First-principles data

With r2SCAN-L, we obtain for A15 Ti₃Ir (+2.25% uniaxial deformation along [110]) a cell volume per atom of 15.8 Å³ per atom. In experiments on unstrained Ti3Ir (Pm-3n), the volume is 15.64 Å³/atom (diffraction).
With CHGNet 0.3.0+D3(BJ) (machine-learned potential), we obtain for C₁₄H₄S₁₂ (space group P1̄, No. 2) (P = 2 GPa) a cell volume per atom of 13.4 Å³ per atom. Experiment gives C14H4S12 (P-1) at ambient pressure a volume of 15.67 Å³/atom (292 K, diffraction).
Calculations on CsKPdSe₂ (space group Imm2, No. 44) with HSE06 yield a cell volume per atom of 30.5 Å³ per atom.
Calculations on RhPdIn2 (space group P4/mmm) (P4/mmm order with 33% unlike pairs) with MACE-MPA-0 (machine-learned potential) yield a cell volume per atom of 17.4 Å³ per atom.
With HSE06, we obtain for PbCd₂HgSe₄ (space group Ama2, No. 40) a cell volume per atom of 31.7 Å³ per atom.
With r2SCAN, we obtain for W₆Si₃C₂N (space group P2, No. 3) a cell volume per atom of 13.0 Å³ per atom.
With PBEsol, we obtain for CaSe2 (space group Pnnm) a cell volume per atom of 28.3 Å³ per atom.
With r2SCAN, we obtain for BaZrN₂ (space group P4/nmm, No. 129) a cell volume per atom of 18.3 Å³ per atom.
Calculations on Fe2Pt2Ni3 (space group Cmmm) with PBEsol yield a cell volume per atom of 12.2 Å³ per atom.
With PBEsol, we obtain for Pb₄Fe₃O₈I (space group P4/mmm, No. 123) (P = 3 GPa) a cell volume per atom of 14.4 Å³ per atom.
Calculations on Ti₃RuRh₂ (space group P4/mmm, No. 123) with r2SCAN yield a cell volume per atom of 14.7 Å³ per atom.
With SOGGA, we obtain for Cu3PTe4 (space group I-42m) a cell volume per atom of 24.7 Å³ per atom.
With PET-OMat-S (machine-learned potential), we obtain for ZnCd₄S₄Se (space group P1, No. 1) a cell volume per atom of 25.5 Å³ per atom.
With OFR2, we obtain for Al2O (space group I41/amd) a cell volume per atom of 12.4 Å³ per atom.
With PBEsol, we obtain for Ba4HfSn2RuO12 (space group R-3m) a cell volume per atom of 14.6 Å³ per atom.
Calculations on Sc₃AlN₄ (space group P2/m, No. 10) with PET-OMAD-S (machine-learned potential) yield a cell volume per atom of 10.5 Å³ per atom.
With PBEsol, we obtain for Fe₂Co₅Ni (space group I4/mmm, No. 139) (-1% uniaxial deformation along [001]) a cell volume per atom of 10.5 Å³ per atom.
With SevenNet-0 (machine-learned potential), we obtain for Rb₂MgF₂I₂ (space group I4/mmm, No. 139) a cell volume per atom of 29.1 Å³ per atom.
Calculations on CoCu₄In (space group F4̄3m, No. 216) with r2SCAN (remark: doubtful: the cells may be in different spin or electronic states, so their differences needn't come from the stated change) yield a cell volume per atom of 13.1 Å³ per atom.
Calculations on Cs₂TaOBr₅ (space group I4mm, No. 107) (P = 3 GPa) with r2SCAN yield a cell volume per atom of 29.7 Å³ per atom.
Calculations on Eu2ReTc3 (space group P63/mmc) with PBE+U yield a cell volume per atom of 19.3 Å³ per atom.
With PBEsol, we obtain for LiNbO3-type ZnSnO₃ (biaxial ε_∥ = +1.5%, (112̄0) plane) a cell volume per atom of 11.5 Å³ per atom.
With r2SCAN, we obtain for TiNiCu2 (space group P21/m) a cell volume per atom of 12.4 Å³ per atom.
Calculations on Zr₅Sb₄ (space group P6₃/mcm, No. 193) (biaxial ε_∥ = -3%, (112̄0) plane) with PET-OMAD-S (machine-learned potential) yield a cell volume per atom of 20.7 Å³ per atom.
Calculations on Ga₂B₃N₅ (space group Cm, No. 8) with r2SCAN yield a cell volume per atom of 7.9 Å³ per atom.
Calculations on Tl₂MnSiS₄ (space group I4̄2m, No. 121) with HISS yield a cell volume per atom of 24.1 Å³ per atom.
With SCAN, we obtain for Ti₂N₂Se (space group P6₃/mmc, No. 194) a cell volume per atom of 12.8 Å³ per atom.
With r2SCAN+D3(BJ), we obtain for Hf₃TiSe₅Te₃ (space group P3m1, No. 156) (+0.8% uniaxial deformation along [11̄00]) a cell volume per atom of 26.4 Å³ per atom.
With r2SCAN+SOC, we obtain for In₂PSb (space group P4̄m2, No. 115) (P = 4.5 GPa) a cell volume per atom of 22.8 Å³ per atom.
Calculations on Cs2Ba2STe2 (space group C2/m) with PBEsol yield a cell volume per atom of 43.5 Å³ per atom.
With r2SCAN, we obtain for WN (space group P63mc) a cell volume per atom of 10.2 Å³ per atom. As measured, WN (P-6m2) has a volume of 10.23 Å³/atom (diffraction).
Calculations on Cs₂UO₂Cl₄ (space group C2/m, No. 12) (biaxial ε_∥ = +1.5%, (001) plane) with r2SCAN+D4 yield a cell volume per atom of 29.6 Å³ per atom. In the lab, unstrained Cs2UO2Cl4 (C2/m) shows a volume of 28.39 Å³/atom (20 K, diffraction).